DFT results

r2SCAN meta-GGA predicts that aragonite-type BaCO₃ has a cohesive energy of 6.06 eV per atom.

BLYP predicts that Gd₃Ga₅O₁₂ garnet has a second-order elastic constant C33 of 232 GPa, a second-order elastic constant C44 of 79.2 GPa and a second-order elastic constant C66 of 79.2 GPa. Experiment gives Gd3Ga5O12 (Ia-3d) a C44 of 90.42 GPa (garnet, single crystal).

r2SCAN0 predicts that Na₂Ti₆O₁₃ (space group #12) has an average volume per atom of 12.0 Å^3/atom. In the lab, it shows a volume of 12.20 Å³/atom (diffraction).

r2SCAN+rVV10 gives orthorhombic OsB2 (space group Pmmn) an effective isotropic shear modulus μ of 182 GPa, an E_iso of 462 GPa, an isotropic Poisson's ratio of 0.266, a second-order elastic constant C11 of 578 GPa, a second-order elastic constant C12 of 183 GPa and a second-order elastic constant C13 of 130 GPa. In the lab, OsB2 (Pmmn) shows a Young's modulus of 410 GPa.